Simulation summary

Crystal & Space group & Case & Functional & Remark & Result & lab value \\
\hline
CaCdHg6S8 & P-42m & at 2 GPa & DFT-PBE & - & lattice constant a 5.951 Å; lattice constant c 11.93 Å; density 6.340 g/cm³; mean distance to the nearest neighbour 2.566 Å; shortest distance from Ca to its first shell of neighbours 2.683 Å; longest distance from Ca to its first shell of neighbours 2.683 Å & - \\
NaZnHCl2 & Pmmm & - & SevenNet-0 (machine-learned potential) & without LO-TO splitting & top optical phonon 1797 cm-1 & - \\
InCuSSe & R3m, #160 & [11-20] axis strained uniaxially by +1% & DFT-HSE06 & doubtful: the step to a band edge, which was taken from another method's bands, may not hold here & calculated smallest direct gap 0.261 eV & unstrained InCuSSe (alloy, I-42d): band gap 1.2 eV \\
Mg$_{3}$P$_{2}$ (magnesium phosphide) & P-3m1, #164 & -0.5% biaxial strain parallel to (0001) & DFT-PBEsol & - & static permittivity 20.6 & - \\
Nb$_{2}$O$_{5}$ (niobium pentoxide) & Pbam, #55 & - & DFT-PBE & - & density 3.577 g/cm³; mean distance to the nearest neighbour 1.843 Å; lattice constant a 5.706 Å; lattice constant b 12.10 Å; lattice constant c 3.575 Å; shortest distance from Nb to another atom 1.783 Å & Nb2O5 (phase not stated): density 4.55 g/cm³ \\
chalcopyrite ZnGeSb$_{2}$ & - & - & PET-OMAD-S (machine-learned potential) & - & bulk modulus 49 GPa & - \\
beta-HgS & F-43m & - & r2SCAN+D4 & doubtful: it includes the strain energy of another functional's geometry & energy relative to the P3221 structure 29.79 meV/atom & - \\
ordered Hf$_{0.75}$Zr$_{0.25}$O$_{2}$ & Amm2, #38 & - & DFT-PBE & doubtful: it includes the strain energy of another functional's geometry & energy of formation -3.53 eV/atom & - \\
Sr6CN2Te & P4/mmm & - & MACE-MPA-0 (machine-learned potential) & - & volume 26.6 Å³/atom & - \\
ZnCl$_{2}$ (zinc chloride) & C2/m, #12 & - & rev-vdW-DF2 & - & mean distance from the Zn site to its 6 nearest neighbours 2.473 Å & - \\
Nb$_{2}$As$_{3}$ & C2/m, #12 & - & DFT-PBEsol & - & volume 18.6 Å³/atom & - \\
orthorhombic tin selenide & Pnma, #62 & +2.4% shear, axes [001] and [100] & HSE06@PBE & doubtful: the step to a band edge, which was taken from another method's bands, may not hold here & calculated smallest direct gap 1.368 eV & unstrained SnSe (orthorhombic layered Pmcn, Pnma): smallest direct gap 1.05 eV (300 K, polarised white-light reflection/transmission) \\
CaCuO2 & P4/mmm & - & PBE+D4 & - & energy of formation -1.81 eV/atom & - \\
Zr$_{2}$LiS$_{4}$ & C2/m, #12 & -1.2% biaxial strain parallel to (100) & DFT-r2SCAN & - & longest distance from S to its first shell of neighbours 2.626 Å; strain normal to the (100) plane 0.571 % & - \\
Ga$_{2}$PdLa & Cmmm, #65 & [001] axis strained uniaxially by -2% & DFT-PBE & - & lattice constant a 4.360 Å; lattice constant b 18.59 Å; lattice constant c 4.249 Å; density 7.422 g/cm³; mean distance to the nearest neighbour 2.732 Å; shortest distance from Ga to its first shell of neighbours 2.528 Å & - \\
ordered Si$_{0.875}$Ge$_{0.125}$ & Cm, #8 & - & PET-OMAD-S (machine-learned potential) & - & volume 20.3 Å³/atom & - \\